Computed values

antifluorite dimagnesium stannide in Fm-3m | SCAN (remark: without LO-TO splitting) | highest optical phonon frequency at Γ: 221 cm^-1 [experimental value: highest zone-centre phonon = 221 cm⁻¹ (antifluorite, ceramic, 300 K, Raman spectroscopy)]
CsCl-type LiAg in Pm-3m | PET-MAD-S 1.6 (machine-learned potential) (remark: without LO-TO splitting) | highest optical phonon frequency at Γ: 319 cm^-1
zincblende zinc monosulfide | PET-OMAD-S (machine-learned potential) (remark: without LO-TO splitting) | highest optical phonon frequency at Γ: 278 cm^-1 [experimental value: highest zone-centre phonon = 277.5 cm⁻¹ (16 K, Raman scattering)]
rocksalt hafnium(III) nitride, +1% uniaxial strain along [001] | SevenNet-l3i5 (machine-learned potential) (remark: without LO-TO splitting) | highest optical phonon frequency at Γ: 442 cm^-1
C40 VSi2 in P6222 | PET-OMAD-S (machine-learned potential) (remark: without LO-TO splitting) | highest optical phonon frequency at Γ: 423 cm^-1
ZnO in F-43m, -0.75% biaxial strain in the (001) plane | PBEsol (remark: without LO-TO splitting) | highest optical phonon frequency at Γ: 394 cm^-1 [experimental value: unstrained ZnO (P63mc): highest zone-centre phonon = 551.7 cm⁻¹ (single crystal, 10 K, inelastic neutron scattering)]
AgAlCuTi in P4mm | PBEsol (remark: without LO-TO splitting) | highest optical phonon frequency at Γ: 310 cm^-1
antifluorite sodium monoxide | PET-OMAD-S (machine-learned potential) (remark: without LO-TO splitting) | highest optical phonon frequency at Γ: 275 cm^-1